First-principles data

- LiBeN (P21/c): r2SCAN net magnetic moment 0.00 μB/atom
- double perovskite Lu2NiMnO6: r²SCAN+U net magnetic moment 0.50 μB/atom; vs measured: saturation moment per atom 0.52 μB (2.5 K, magnetometry)
- Tm2MgTiO6 (P21/c): r²SCAN+rVV10 (remark: 4f moments left out) net magnetic moment 0.00 μB/atom
- GaCr4S8 (F-43m, No. 216): r2SCAN net magnetic moment 0.85 μB/atom
- NiPdSi2 (Pmc2_1, No. 26): r2SCAN net magnetic moment 0.00 μB/atom
- CaB2C2 (I4/mcm, No. 140): HSE06 net magnetic moment 0.00 μB/atom
- GeP2S6 (R3, No. 146): r²SCAN+rVV10 net magnetic moment 0.00 μB/atom
- Sr2Zn3Al (P-6m2): r2SCAN net magnetic moment 0.00 μB/atom
- Zr3InC2 (P6_3/mmc, No. 194): r2SCAN net magnetic moment 0.00 μB/atom
- TbAlH6 (R-3m): r2SCAN (remark: 4f moments left out) net magnetic moment 0.00 μB/atom
- BaLa2O2 (P3m1, No. 156): r2SCAN net magnetic moment 0.00 μB/atom
- Zr5GaSn3 (P6_3/mcm, No. 193): r2SCAN net magnetic moment 0.00 μB/atom
- Mn3Cr(PO4)4 (P-1, No. 2): r²SCAN+U net magnetic moment 0.62 μB/atom
- KLa2NbO6 (P2_1/c, No. 14): HSE06 net magnetic moment 0.00 μB/atom
- Ti2PTe2 (R-3m, No. 166): optB86b-vdW net magnetic moment 0.00 μB/atom
- CoSb2-type RhP2: r2SCAN net magnetic moment 0.00 μB/atom
- Th3Cd2C (Cmmm, No. 65): r2SCAN net magnetic moment 0.00 μB/atom
- elpasolite Cs2NaScF6: r2SCAN net magnetic moment 0.00 μB/atom
- Fe7GaAl4 (P-3m1, No. 164): r2SCAN net magnetic moment 1.39 μB/atom
- TaVO4 (I4_1md, No. 109): r2SCAN net magnetic moment 0.33 μB/atom
- NiTi2(PO4)3 (R-3c): r²SCAN+U (remark: the magnetic order is undecided) net magnetic moment 0.17 μB/atom
- double perovskite Ba2InNbO6: HSE06 net magnetic moment 0.00 μB/atom
- PdAs3 (Im-3, No. 204): r2SCAN net magnetic moment 0.00 μB/atom
- antiperovskite Sm3InN: r2SCAN (remark: 4f moments left out) net magnetic moment 0.00 μB/atom
- CuAlSiSe4 (I-4, No. 82): r2SCAN net magnetic moment 0.00 μB/atom
- NaFe2Mo2O8(OH)·H2O (Cm, No. 8): r2SCAN (remark: the magnetic order is undecided) net magnetic moment 0.00 μB/atom
- LiLa2NbO6 (P21/c): r²SCAN+U net magnetic moment 0.00 μB/atom
- Y2O2Te (C2/c, No. 15): HSE06 net magnetic moment 0.00 μB/atom
- Sm5Ru2 (C2/c, No. 15): r2SCAN (remark: 4f moments left out) net magnetic moment 0.00 μB/atom
- wurtz-stannite AgCd2GaS4: r2SCAN net magnetic moment 0.00 μB/atom
- NiZnGa (P6_3/mmc, No. 194): r2SCAN net magnetic moment 0.00 μB/atom
- CaF2 (Fm-3m): r²SCAN0 net magnetic moment 0.00 μB/atom